Calculated properties

crystal & symmetry & system & expt. & functional & remark & highest Γ-point phonon frequency [cm⁻¹] \\
\hline
Re₂W & Fmmm & - & - & DFT-PBEsol & without LO-TO splitting & 194 \\
BiAgO₂ & R3̄m & - & - & DFT-r2SCAN & without LO-TO splitting & 550 \\
CuPt-type In₀.₅Ga₀.₅P & - & - & In0.5Ga0.5P (alloy, F-43m): highest zone-centre phonon 372 cm⁻¹ (infrared transmission) & GFN1-xTB (tight binding) & without LO-TO splitting & 343 \\
ordered Zr₀.₅Ti₀.₅O₂ & Cmmm & (100) plane strained biaxially by +1.6% & unstrained Zr0.5Ti0.5O2 (alloy, Pbcn): highest zone-centre phonon 799 cm⁻¹ (Raman spectroscopy) & DFT-PBE & without LO-TO splitting & 741 \\